Calculated properties

Compound; Symmetry; Case; Theory; Result; experimental value
Na₃LiTi₂O₆; C2/m; -; HSE; net spin moment 0.00 μB per atom; -
Hf3Zr4Zn; P-6m2; -; phonons alone in PBEsol, at 300 K; electron MFP at 300 K 1.7 nm; -
LaOBr; P4/nmm; -; r²SCAN; E_f -3.29 eV atom⁻¹; -
KGa₂AsSe₂; P4̄m2; -; r²SCAN+rVV10; volume per atom 24.9 A^3/atom; -
PdPtP₄; P2₁/c; -; derived from perturbation theory for the dielectric response (r²SCAN); "maximum principal refractive index n_max 4.98; ⟨Z*⟩(Pd) -1.31 e"; -
CeRuSi₃; I4mm; -; r²SCAN; "volumetric mass density 6.18 g/cc; energy relative to the most stable decomposition products -6 meV per atom; cohesive energy 5.59 eV atom⁻¹; density of states at the Fermi level 0.77 per eV per atom"; -
PbO; R3m; -; r²SCAN, averaged at 300 K; average effective mass of holes 0.466 mₑ; -
gamma-PdCl₂; P2₁/c; -; r²SCAN+rVV10; calculated Kane energy parameter of the lowest vertical band-to-band transition 0.00 eV; -
Zn₂GeSiAs₄; I4̄; -; r²SCAN+rVV10; "DOS effective mass of electrons mde 0.32 mₑ; minimum directional electron effective mass 0.18 mₑ; heaviest principal electron mass 0.20 mₑ; splitting between the lowest and next conduction bands at the conduction band minimum 0.58 eV; DOS effective mass md* for holes 0.53 mₑ; smallest principal effective mass of holes 0.32 mₑ"; -
ScZrN2; P4/mmm; -; GGA-PBEsol; "minimum eigenvalue of the electron-phonon resistivity tensor ρe-ph at 300 K 9.32 μΩ cm; electrical resistivity anisotropy ratio (max/min) 1.07; ρph(77 K) from Ziman's resistivity formula 0.47 μΩ cm; phonon-limited (1/ρ)(dρ/dT) at T = 300 K 0.49 % per K; Drude transport lifetime τtr at T = 300 K 11.2 fs; unscreened plasma energy ħω_p calculated with the PBEsol functional 6.68 eV"; -
HgPSeS₂; P1̄; -; r²SCAN, averaged at 300 K; average effective mass of holes 0.81 mₑ; -
MgIr₂Ga; Fm3̄m; -; phonons alone in PBEsol, at 300 K; electron MFP at 300 K 37.5 nm; -
wurtzite-derived ZnSiN₂; -; -; DD-r²SCANH with spin-orbit coupling; calculated band-gap energy 5.56 eV; -
LuHfN₂; I4₁/amd; -; r²SCAN; E_f -2.00 eV atom⁻¹; -
Ba₃Pd₂Bi₂S; R3̄m; -; r²SCAN; "charge-current spin polarization Pj (majority spin positive) 0.0 %; minimum plasma energy ħω_p over all directions 0.19 eV; largest principal value of the plasma frequency tensor 4.15 eV; ρ × λ 29.9 10⁻¹⁶ Ω m²; ρ0λ along the optimal transport axis 20.0 10⁻¹⁶ Ω m²; root mean square Fermi velocity 5.28 10⁵ m/s"; -
NaGeH(OH); R3̄m; -; r²SCAN+rVV10; electron effective mass 0.11 mₑ; -
Ga2NbSbO8; P2; -; HSE; calculated band-gap energy 4.72 eV; -
SnSiN₂; Cmce; -; r²SCAN; "volumetric mass density 4.72 g/cc; energy relative to the most stable decomposition products 309 meV per atom; cohesive energy 4.82 eV atom⁻¹"; -
CuBe2BS4; I-4; -; HSE; net spin moment 0.00 μB per atom; -
Sr₂Hg; P4/mmm; -; isotropic Eliashberg theory in PBEsol; Tc (isotropic Migdal–Eliashberg) 0.0 K; -
LiMgNiGe; F-43m; -; r²SCAN; "solar absorptance of a flat surface 45 %; plasmonic figure of merit −ε′/ε″ at 633 nm 0.00; reflectivity R(λ = 633 nm) 34 %; light transmittance τv of a layer of thickness 10 nm under daylight illumination 66 %; reflectance difference between polarizations at 633 nm 0 points; mean interband contribution to Im ε between 800 and 2500 nm 4.8"; -
Sb5Te4; C2/m; no spin; r²SCAN; E_f -0.06 eV atom⁻¹; -
2H-MoSeS; P63mc; -; HSE; calculated band-gap energy 1.39 eV; MoSeS (Janus 1H monolayer, P3m1): optical gap 1.75 eV (monolayer, 77 K, photoluminescence)
Ni₄PdGaAs; P4/mmm; -; PBEsol with the coupling to phonons; electronic heat capacity coefficient γel 2.57 mJ/(mol K²); -